Calculated properties

We ran WC on TiPtTe4 in P2/m and found that its theoretical band gap is 0.00 eV.
We ran DFT (PBEsol) on La₂FeCoSi₂ in P4̄m2 and found that its volume is 19.1 Å³ per atom.
When Mg₂ZrTiS₆ in R3 is calculated with DFT (r2SCAN) (remark: doubtful: it includes the strain energy of another functional's geometry), the formation energy is -1.63 eV per atom.
We ran DFT (PBEsol) on Ti₂CSi in R3̄m (-0.8% biaxial strain in the (0001) plane) and found that its volume is 12.6 Å³ per atom.
When Ti₂V₂WMo in C2/m is calculated with DFT (PBE), the volume is 16.0 Å³ per atom.
When TiGeSi in Fdd2 (+0.5% uniaxial strain along [010]) is calculated with DFT (PBEsol), the density of states within about 0.2 eV of the Fermi level is 0.368 states/eV per atom, the energy relative to the unstrained cell is 0.449 meV/atom and the uniaxial stress, positive in tension is 1.816 GPa.
We ran PET-OMat-S (machine-learned potential) on HfZrZn6 in I4mm and found that its formation energy is -0.18 eV per atom.
When fluorite-type zirconium dihydride is calculated with MACE-MPA-0 (machine-learned potential), the volume is 9.3 Å³ per atom. Measurements on ZrH2 (I4/mmm) find a volume of 9.25 Å³/atom (diffraction).
We ran DFT (PBEsol) on Sr2BN2Br in R-3m (-1% biaxial strain in the (0001) plane) (remark: without LO-TO splitting) and found that its highest zone-center phonon is 1736 cm⁻¹.
We ran HSE06@PBE on Cs₃TaO₈ in I4̄2m (-1.5% biaxial strain in the (110) plane) and found that its theoretical smallest direct gap is 5.607 eV.
When anatase-type zirconium dioxide is calculated with LDA (VWN)+SOC, the theoretical smallest direct gap is 4.044 eV. Measurements on ZrO2 (monoclinic, P21/c) find a smallest direct gap of 5.3 eV (electron energy loss spectroscopy).
We ran rigid-ion Morse (force field) on Ca2ZrTiO6 in P4mm and found that its volume is 12.8 Å³ per atom.
When face-centered cubic cobalt is calculated with DFT (PBE), the density of states within about 0.2 eV of the Fermi level is 1.166 states/eV per atom, the mean Fermi velocity is 3.766 10⁵ m/s, the spin polarisation near the Fermi level is -73.69 %, the shear modulus (Hill average) is 104.5 GPa, the Young's modulus (Hill average) is 269.9 GPa and the elastic constant C11 is 297.9 GPa. As measured, it has a Young's modulus of 199.7 GPa (β (fcc), 298 K) and a C11 of 225 GPa (298 K). As measured, Co (hcp, P63/mmc) has a shear modulus of 76.4 GPa.
We ran DFT (LDA) on VN in P63/mmc (+1% biaxial strain in the (0001) plane) and found that its density of states within about 0.2 eV of the Fermi level is 0.426 states/eV per atom and its mean Fermi velocity is 2.887 10⁵ m/s.
When Li2TaNbO6 in R-3 is calculated with DFT (PBEsol), the electron effective mass is 0.60 electron masses.
We ran WC on CoAgZn₂ in P4/mmm (+1% biaxial strain in the (001) plane) and found that its mean Fermi velocity is 5.036 10⁵ m/s.
We ran HSE06@PBE on GeSi₅N₈ in Pm (-3.6% biaxial strain in the (001) plane, other dimensions held) and found that its theoretical band gap is 5.87 eV.
We ran MACE-MPA-0 (machine-learned potential) on SrPbSn₂O₆ in P4/mmm and found that its shear modulus (Hill average) is 81.79 GPa, its Young's modulus (Hill average) is 205.5 GPa, its elastic constant C11 is 260.8 GPa, its elastic constant C12 is 80.31 GPa, its elastic constant C13 is 80.13 GPa and its elastic constant C33 is 262.9 GPa.
When YFe₂Sb₂ in I4/mmm is calculated with DFT (PBE), the theoretical band gap is 0.00 eV.
When In₂GaSb₃ in P3m1 is calculated with DFT (PBE), the volume is 34.4 Å³ per atom.
When BaCd₂P₂ in P3̄m1 (+0.8% biaxial strain in the (0001) plane) is calculated with DFT (LDA), the electron effective mass is 0.14 electron masses.
We ran DFT (PBE) on alpha-quartz silica and found that its formation energy is -2.80 eV per atom. As measured, it has a formation enthalpy of -910.7 kJ/mol, or -3.146 eV/atom (alpha quartz, single crystal, 298.15 K).
When FeB-type TiSi in Pnma (+3% uniaxial strain along [001]) is calculated with rev-vdW-DF2, the density of states within about 0.2 eV of the Fermi level is 0.352 states/eV per atom.
We ran GFN1-xTB (tight binding) on SnSi₃C₂Ge₂ in P3m1 (+1% biaxial strain in the (0001) plane) and found that its density of states within about 0.4 eV of the Fermi level is 0.109 states/eV per atom, its energy relative to the unstrained cell is 1.955 meV/atom and its mean in-plane stress, positive in tension is 1.810 GPa.